PET-OMAD-S (machine-learned potential) run on W2MoO9 [#65], under biaxial strain of +2.25% in the (001) plane finished: mean atomic volume = 15.7 Å³/atom
PBEsol run on Sr2ZrNbO6 [#123] finished: formation enthalpy = -3.12 eV atom⁻¹
LDA run on SnGeS2 [#36] finished: mean atomic volume = 21.6 Å³/atom
PBEsol run on CdCoO2 [P-4m2] finished: mean atomic volume = 13.4 Å³/atom
revPBE run on In2Ga3P4As [#44], under biaxial strain of -1.6% in the (010) plane finished: calculated minimum direct energy gap = 0.982 eV
PBEsol run on bismuth telluride (Bi2Te3), nanosheet, biaxial in-plane strain ε = +0.5% finished: ionization potential (IP) = 5.43 eV
optB86b-vdW run on SnGe [#12], under biaxial strain of +2.25% in the (001) plane finished: electronic DOS g(EF) = 0.544 states/eV per atom, E(ε) − E(0) = 8.002 meV per atom, mean in-plane stress σ∥ (positive = tensile) = 2.201 GPa
PBEsol run on thallium chloride (TlCl) [#216] finished: calculated electronic band gap = 3.08 eV; vs measured: TlCl (Pm-3m): band gap 3.2 eV (single crystal, luminescence excitation spectra)
HSE06@PBE run on lanthanum yttrium oxide (LaYO3) [#164] finished: calculated minimum direct energy gap = 5.783 eV
PBE run on wurtzite BeO [P63mc], +2.4% biaxial strain in the (0001) plane finished: unit cell dimension a = 2.779 Å, unit cell dimension c = 4.368 Å, crystal density = 2.844 g cm⁻³, ⟨dNN⟩ = 1.662 Å, shortest O nearest-neighbour distance = 1.662 Å, longest O bond length in the first coordination shell = 1.687 Å; vs measured: unstrained BeO (wurtzite, P63mc): a = 2.69, c = 4.39 Å (293 K); unstrained BeO (α, P63mc): density 3.01 g/cm³
LDA run on MgZn4S5 [#160] finished: unit cell dimension a = 3.786 Å, unit cell dimension c = 46.57 Å, crystal density = 3.844 g cm⁻³, ⟨dNN⟩ = 2.305 Å, shortest S nearest-neighbour distance = 2.295 Å, longest S bond length in the first coordination shell = 2.428 Å
PW91 run on CsKF2 [#166] finished: electron effective mass m* = 0.47 m₀
PBEsol run on Au6AsPO8 [#195] finished: mean atomic volume = 14.0 Å³/atom
SevenNet-l3i5 (machine-learned potential) run on Mg3Zn2O5 [#166], uniaxial strain ∥ [0001]: +1.5% finished: mean atomic volume = 9.9 Å³/atom
MACE-MPA-0 (machine-learned potential) run on HfZr2CrN4 [P4mm] (remark: not the ground state) finished: arithmetic mean of the Voigt and Reuss shear moduli = 114.3 GPa, Hill-averaged Young's modulus = 297.8 GPa, elastic stiffness coefficient c11 = 408.4 GPa, elastic stiffness coefficient c12 = 189.9 GPa, elastic stiffness coefficient c13 = 150.2 GPa, elastic stiffness coefficient c33 = 467.5 GPa
PBE run on InGa3P4 [P-43m], on the lattice of InGa3As4 finished: calculated minimum direct energy gap = 0.235 eV
PBE run on NaMnAs [#129] (remark: not the ground state) finished: mean atomic volume = 18.5 Å³/atom; vs measured: volume 20.87 Å³/atom (diffraction)
PBE0@PBE run on ZnCd2WN4 [#7], under biaxial strain of -0.75% in the (001) plane finished: calculated electronic band gap = 3.26 eV
r2SCAN run on ZrGeSiO6 [#3] finished: mean atomic volume = 18.2 Å³/atom
PBE run on CaAl2HfO6 [#155] finished: unit cell dimension a = 5.245 Å, unit cell dimension c = 12.67 Å, crystal density = 6.082 g cm⁻³, ⟨dNN⟩ = 1.948 Å
PBE run on SnMgO2, sheet, -1.5% uniaxial strain along a shortest lattice vector finished: E(ε) − E(0) = 0.801 meV per atom, σ2D (uniaxial, tensile positive) = -0.413 N/m
PBE run on MgZnO2 [P-4m2], -1.2% biaxial strain in the (001) plane finished: electron effective mass m* = 0.26 m₀
PET-OMAD-S (machine-learned potential) run on ScInAlN3 [#156], P3m1 ordered phase, 17% dissimilar pairs finished: energy relative to the P-3m1 ordering with 33% unlike pairs = -7.208 meV per atom
PBEsol run on zinc-blende tin carbide (remark: without LO-TO splitting) finished: top zone-centre optical mode = 557 cm^-1